Simulation summary

## Cr (Im-3m), +4.5% shear strain between [001] and [110]
optPBE-vdW results
mean density of states in a window of roughly ±0.2 eV centred on EF: 0.738 states/eV per atom
mean carrier speed at the Fermi energy: 5.140 10⁵ m/s
elastic strain energy: 6.838 meV per atom
σ_shear: 4.315 GPa

## Ti3VRu4 (P4/mmm, no. 123)
WC results
mean density of states in a window of roughly ±0.2 eV centred on EF: 0.581 states/eV per atom

## Ti2FeIr2CuGa2 (P-4m2, no. 115), (001) biaxial strain, ε = -1.5%
vdW-DF-cx results
mean density of states in a window of roughly ±0.2 eV centred on EF: 0.523 states/eV per atom
spin polarization near the Fermi level: 18.52 %
highest spin moment of any atom: 0.375 μ_B

## AgNiO2 (C2/c)
MS-PBEl results
mean density of states in a window of roughly ±0.2 eV centred on EF: 0.163 states/eV per atom
spin polarization near the Fermi level: 99.73 %
highest spin moment of any atom: 0.896 μ_B
experiment: AgNiO2 (2H delafossite, charge-ordered tripled cell, P6322): ordered moment 1.552 μB (for Ni, 4 K, neutron powder diffraction)

## In3BAs4 (Imm2)
DFT-PBEsol results
mean density of states in a window of roughly ±0.2 eV centred on EF: 0.168 states/eV per atom

## Ti4TaCrSi4 (P3m1)
GAM results
mean density of states in a window of roughly ±0.2 eV centred on EF: 0.788 states/eV per atom
spin polarization near the Fermi level: 1.70 %
highest spin moment of any atom: 2.390 μ_B

## γ′-Ni3Al (Pm-3m), +1.6% uniaxial strain along [111]
vdW-DF2 results
mean density of states in a window of roughly ±0.2 eV centred on EF: 0.964 states/eV per atom
mean carrier speed at the Fermi energy: 2.301 10⁵ m/s
spin polarization near the Fermi level: -44.83 %
highest spin moment of any atom: 0.244 μ_B
elastic strain energy: 2.218 meV per atom
uniaxial tensile stress (negative in compression): 3.672 GPa
experiment: unstrained Ni3Al (cubic Cu3Au type (L1_2), Pm-3m): ordered moment 0.075 μB (for Ni, magnetisation)

## Fe2PbSi (P4/mmm, no. 123)
PBEsol+SOC results
mean density of states in a window of roughly ±0.2 eV centred on EF: 0.789 states/eV per atom
highest spin moment of any atom: 1.743 μ_B
maximum absolute local orbital moment: 0.070 μ_B

## molybdenum monocarbide (P6_3/mmc, no. 194)
DFT (r2SCAN) results
mean density of states in a window of roughly ±0.2 eV centred on EF: 0.322 states/eV per atom
mean carrier speed at the Fermi energy: 3.704 10⁵ m/s
VRH shear modulus G: 93.22 GPa
Young's modulus (Voigt–Reuss–Hill average): 252.3 GPa
total energy with respect to the WC structure type: 165.0 meV per atom
Poisson's ratio (Voigt–Reuss–Hill average): 0.353
experiment: MoC (hexagonal): Poisson's ratio 0.204

## Pb4SiGe3 (Pmm2)
DFT (r2SCAN) results
mean density of states in a window of roughly ±0.2 eV centred on EF: 0.447 states/eV per atom

## HfIr5Sn4 (P4/mmm, no. 123)
DFT (r2SCAN) results
remark: doubtful
mean density of states in a window of roughly ±0.2 eV centred on EF: 0.568 states/eV per atom

## AuIn8 (I4/mmm)
DFT (r2SCAN) results
mean density of states in a window of roughly ±0.2 eV centred on EF: 0.421 states/eV per atom

## Ti3Cr2C2N3 (I4mm, no. 107), keeping the Zr3Cr2C2N3 lattice
DFT (r2SCAN) results
mean density of states in a window of roughly ±0.2 eV centred on EF: 0.208 states/eV per atom
spin polarization near the Fermi level: 5.72 %
highest spin moment of any atom: 3.048 μ_B

## Sn5Ge3Si2 (Imm2, no. 44)
DFT (r2SCAN) results
mean density of states in a window of roughly ±0.2 eV centred on EF: 0.050 states/eV per atom

## LiVC2O6 (R-3, no. 148)
DFT-PBEsol results
mean density of states in a window of roughly ±0.2 eV centred on EF: 0.524 states/eV per atom
spin polarization near the Fermi level: 100 %
highest spin moment of any atom: 1.625 μ_B

## Hf4InGa (C2/m, no. 12), keeping the Ti4InGa lattice
TM results
mean density of states in a window of roughly ±0.2 eV centred on EF: 0.516 states/eV per atom